| Formula | Symmetry | Case | lab value | Method | Remark | Result |
|---|---|---|---|---|---|---|
| K2ScCl5 | #123 | - | - | WC | - | minimum optical phonon frequency ω_min at the Γ point (imaginary modes negative) -28.71 cm-1 |
| Au2InGaO4 | #187 | - | - | PET-MAD-S 1.6 (machine-learned potential) | - | elastic modulus C44 20.15 GPa; ν_VRH 0.378; polycrystalline P-wave velocity 4.500 km s⁻¹; polycrystalline transverse sound velocity 1.996 km s⁻¹; elastic Debye temperature θ_D 282.4 K |
| Li2InAlSeS3 | #1 | biaxial ε_∥ = -1.6%, (001) plane | - | PET-MAD-S 1.6 (machine-learned potential) | - | volume 21.8 Å3/atom |
| fluorite-type PtSn2 | #225 | biaxial ε_∥ = +2.4%, (110) plane | - | DFT (PBEsol) | - | near-Fermi-level density of states (DOS, window half-width ≈ 0.2 eV) 0.375 states/eV per atom; ⟨v_F⟩ 8.322 10⁵ m/s; strain-induced change in total energy 11.30 meV per atom; mean in-plane normal stress in the tension-positive convention 3.177 GPa |
| Ti4Si2CN | P-3m1 | - | - | optB86b-vdW | - | E_f -1.10 eV per atom |
| TiVGe | #129 | - | - | PET-MAD-S 1.6 (machine-learned potential) | - | E_f -0.65 eV per atom |
| zinc-blende MgSe | - | - | - | r2SCAN+D3(BJ) | - | static relative permittivity 6.6 |
| HfSnS4 | #30 | - | - | r2SCAN meta-GGA | - | harmonic average of the effective mass of holes over crystal directions 0.376 m_e; highest Γ-point phonon frequency of the simulation cell 380.8 cm-1; energy relative to the composition-weighted average of SnS2 and HfS2 in their Pbcn forms 10.53 meV per atom |
| Cu2As | #225 | constrained to the Rh2As lattice | - | DFT (PBEsol) | - | near-Fermi-level density of states (DOS, window half-width ≈ 0.2 eV) 0.392 states/eV per atom; ⟨v_F⟩ 7.978 10⁵ m/s |
| Ta2TiMo9 | #71 | - | - | r2SCAN meta-GGA | - | E_f -0.14 eV per atom |
| ZnTe | #160 | - | ZnTe (zincblende, F-43m): static permittivity 10.1 (single crystal) | DFT (PBEsol) | doubtful | static relative permittivity 11.1 |
| rhombohedral InSe | - | sheared by +1.12% between the [1-100] and [11-20] axes | unstrained InSe (rhombohedral, R3m): smallest direct gap 1.35 eV | evGW@r2SCAN | - | calculated direct gap E_g,dir 1.533 eV |
| inverse Heusler Fe2NiSi | - | - | - | PBEsol+DMFT | - | max. long-lived d moment (PM state) 2.348 Bohr magnetons; maximum short-time (τ = 0) d-shell moment 2.608 Bohr magnetons |
| HgZn3Se2Te2 | #160 | uniaxially strained by -1% along [1-100] | - | Stillinger-Weber (force field) | without LO-TO splitting | highest Γ-point phonon frequency 313 cm-1 |
| Hf3S5Se | #146 | - | Hf3S5Se (alloy, P-3m1): band gap 1.73 eV (300 K, optical absorption edge) | BEEF-vdW | - | calculated electronic band gap 1.20 eV |
| HfNi4Al3 | P4/mmm | - | - | DFT (PBEsol) | - | K_0 170 GPa |
| Mg2ZnCd2O5 | #44 | - | - | MACE-MPA-0 (machine-learned potential) | - | K_0 98 GPa |
| MgZn2HgTe4 | Pm | - | - | BLYP | - | CBM effective mass 0.06 m_e |
| WSeTe | #6 | - | - | DFT-LDA | doubtful: it includes the strain energy of another functional's geometry | E_f -0.33 eV per atom |
| Li3Ti3Ir3SnSi2 | #44 | biaxial ε_∥ = +1.5%, (100) plane | - | PET-OMAD-S (machine-learned potential) | - | volume 14.1 Å3/atom |
| Tl2BaSn2Te4 | C2/m | +3% uniaxial strain along [010] | - | r2SCAN meta-GGA | doubtful | direction-averaged optical dielectric constant 12.16; n_avg (long-wavelength limit, mean over directions) 3.487 |
| Sc2MnNiAu8 | #139 | - | - | HSE06 hybrid DFT | - | E_f -0.49 eV per atom |
| W3MoS4O4 | #6 | uniaxially strained by -1% along [100] | - | rVV10 | - | minimum optical phonon frequency ω_min at the Γ point (imaginary modes negative) 17.85 cm-1 |
| TaTi2N3 | #186 | constrained to the TaW2N3 lattice | - | SCAN | - | near-Fermi-level density of states (DOS, window half-width ≈ 0.4 eV) 0.463 states/eV per atom; spin polarisation near the Fermi level -6.89 %; largest atomic spin magnetic moment 0.457 Bohr magnetons |
| TiSi2C3 | #156 | at 5 gigapascals | - | HSE06 hybrid DFT | - | calculated direct gap E_g,dir 2.020 eV |
| SiC | #156 | uniaxially strained by -1.5% along [11-20] | unstrained SiC (3-layer polytype, F-43m): highest zone-centre phonon 795 cm⁻¹ (Raman) | non-SCC DFTB (tight binding) | without LO-TO splitting | highest Γ-point phonon frequency 829 cm-1 |
| SrAuH3 | R3m | on the lattice of BaAuH3 | - | HSE06 hybrid DFT | - | calculated direct gap E_g,dir 3.404 eV |
| Li6SbAs | P4/mmm | 1 + 1 superlattice | - | WC | - | E_f -0.67 eV per atom |
| ScAuGe | #186 | uniaxially strained by +1% along [11-20] | unstrained ScAuGe (P63mc): volume 18.34 Å³/atom (diffraction) | MS-PBEl | - | volume 18.7 Å3/atom |
| Ti3Pt2PdGa2Al | #38 | - | - | DFT (PBEsol) | - | E_f -0.82 eV per atom |
| CoRh2Pt | #119 | - | - | HSEsol | - | near-Fermi-level density of states (DOS, window half-width ≈ 0.2 eV) 0.660 states/eV per atom; spin polarisation near the Fermi level 15.33 %; largest atomic spin magnetic moment 2.458 Bohr magnetons |
| VSnS2Se2 | #164 | constrained to the NbSnS2Se2 lattice | - | rVV10+SOC | - | near-Fermi-level density of states (DOS, window half-width ≈ 0.2 eV) 0.349 states/eV per atom; largest atomic spin magnetic moment 1.239 Bohr magnetons; maximum absolute local orbital moment 0.019 Bohr magnetons |